r2SCAN run on Mo1 O8 V3 (C2/m) finished: lattice parameter a = 9.221 Å, b-axis lattice constant = 5.768 Å, c-axis lattice parameter = 4.603 Å, density ρ = 5.111 g/cc, mean NN distance = 1.933 Å, lattice parameter β (conventional cell) = 90.74 °
RPBE run on magnesium monoxide, under biaxial strain of -1.2% in the (111) plane finished: average volume per atom = 9.9 Å^3/atom; vs lab value: unstrained MgO (Fm-3m): volume = 9.35 Å³/atom (300 K, diffraction)
LDA run on Sc2 Se1 Te2 (R3̄m) (remark: without LO-TO splitting) finished: highest phonon wavenumber at q = 0 (without LO–TO splitting) = 250 cm⁻¹
PBE run on potassium metaniobate (P4mm), under biaxial strain of -2.4% in the (001) plane finished: lowest q = 0 optical phonon frequency ν_opt (minus sign if imaginary) = 132.0 cm⁻¹, average high-frequency dielectric constant = 4.422, n_avg (long-wavelength limit, mean over directions) = 2.103, optical anisotropy Δn (ne − no) = -0.397; vs lab value: unstrained KNbO3 (Amm2): electronic permittivity = 4.69, refractive index = 2.33 (at 633 nm); unstrained KNbO3 (orthorhombic, Amm2): size of the birefringence = 0.1789 (single crystal, at 532 nm)